Simulation summary

## HfGe2MoTe3O2F16 (space group P1)
DFT (r2SCAN) results
r2SCAN electronic dielectric constant: 3.14

## monoclinic K₂Dy₄Cu₄S₉ (space group C2/m)
DFT (r2SCAN) results
r2SCAN electronic dielectric constant: 6.50

## triclinic CuInMo₂O₈ (space group P-1)
DFT (r2SCAN) results
r2SCAN electronic dielectric constant: 3.54

## triclinic LiGeSeS (space group P-1)
DFT (r2SCAN) results
r2SCAN electronic dielectric constant: 5.60

## rhombohedral LiScS₂ (space group R-3m)
DFT (r2SCAN) results
r2SCAN electronic dielectric constant: 6.22

## triclinic Li₆Ca₃MgP₂N₈ (space group P1)
DFT (r2SCAN) results
r2SCAN electronic dielectric constant: 4.44

## Li10Lu10O19 (space group Imm2)
DFT (r2SCAN) results
r2SCAN electronic dielectric constant: 4.19

## monoclinic LiCa₂Mg₂AlN₄ (space group C2/m)
DFT (r2SCAN) results
r2SCAN electronic dielectric constant: 5.03

## rhombohedral BaHf(BO₃)₂ (space group R-3c)
DFT (r2SCAN) results
r2SCAN electronic dielectric constant: 3.20

## orthorhombic HgCdSi₂As₄ (space group P222₁)
DFT (r2SCAN) results
r2SCAN electronic dielectric constant: 13.50

## tetragonal Y₂TaO₄(PO₄) (space group I-4m2)
DFT (r2SCAN) results
r2SCAN electronic dielectric constant: 3.38

## monoclinic SiAsSe (space group C2)
DFT (r2SCAN) results
r2SCAN electronic dielectric constant: 7.23

## half-Heusler LiMgAs
DFT (r2SCAN) results
r2SCAN electronic dielectric constant: 6.79

## Li3Ca2PN4 (space group P21/m)
DFT (r2SCAN) results
r2SCAN electronic dielectric constant: 4.63

## tetragonal Ba₃PbSn₄O₁₂ (space group P4mm)
DFT (r2SCAN) results
r2SCAN electronic dielectric constant: 4.55

## orthorhombic Zn₃Se₂S (space group Cmc2₁)
DFT (r2SCAN) results
r2SCAN electronic dielectric constant: 5.99

## Li2Hg3Cd6SnTe4Se8 (space group P-4)
DFT (r2SCAN) results
r2SCAN electronic dielectric constant: 7.70

## monoclinic Sr₃C₄Te (space group C2/m)
DFT (r2SCAN) results
r2SCAN electronic dielectric constant: 4.14

## rhombohedral Al₂SbAs (space group R3m)
DFT (r2SCAN) results
r2SCAN electronic dielectric constant: 9.36

## LiBaAl3N4 (space group I41/a)
DFT (r2SCAN) results
r2SCAN electronic dielectric constant: 4.98

## alpha-niobium oxide phosphate
DFT (r2SCAN) results
r2SCAN electronic dielectric constant: 3.81

## tetragonal GeS₂ (germanium disulphide) (space group P4₂/nmc)
DFT (r2SCAN) results
r2SCAN electronic dielectric constant: 5.63

## monoclinic Li₄Ca₃Si₂N₆ (space group C2/m)
DFT (r2SCAN) results
r2SCAN electronic dielectric constant: 4.61

## tetragonal Cd₄OTe₃ (space group I-42m)
DFT (r2SCAN) results
r2SCAN electronic dielectric constant: 8.73

## orthorhombic HgZn₂Si₃As₆ (space group Pna2₁)
DFT (r2SCAN) results
r2SCAN electronic dielectric constant: 11.82

## triclinic SrNb₃Br₉ (space group P-1)
DFT (r2SCAN) results
r2SCAN electronic dielectric constant: 4.34

## Cu2ThTi2O7 (space group C2/m)
DFT (r2SCAN) results
r2SCAN electronic dielectric constant: 6.02

## α′-tetraphosphorus triselenide (space group Pnma)
DFT (r2SCAN) results
r2SCAN electronic dielectric constant: 5.30

## orthorhombic RbBa₂Sr₂Ca₂H₅S₄ (space group Ccce)
DFT (r2SCAN) results
r2SCAN electronic dielectric constant: 3.92

## tetragonal Ac₃SiN₄F (space group I4/mcm)
DFT (r2SCAN) results
r2SCAN electronic dielectric constant: 6.38

## hexagonal KNbO₂ (space group P6₃/mmc)
DFT (r2SCAN) results
r2SCAN electronic dielectric constant: 7.95

## orthorhombic germanium(II) sulfide (space group Pnma)
DFT (r2SCAN) results
r2SCAN electronic dielectric constant: 10.62
lab value: electronic permittivity = 14.8 (along c)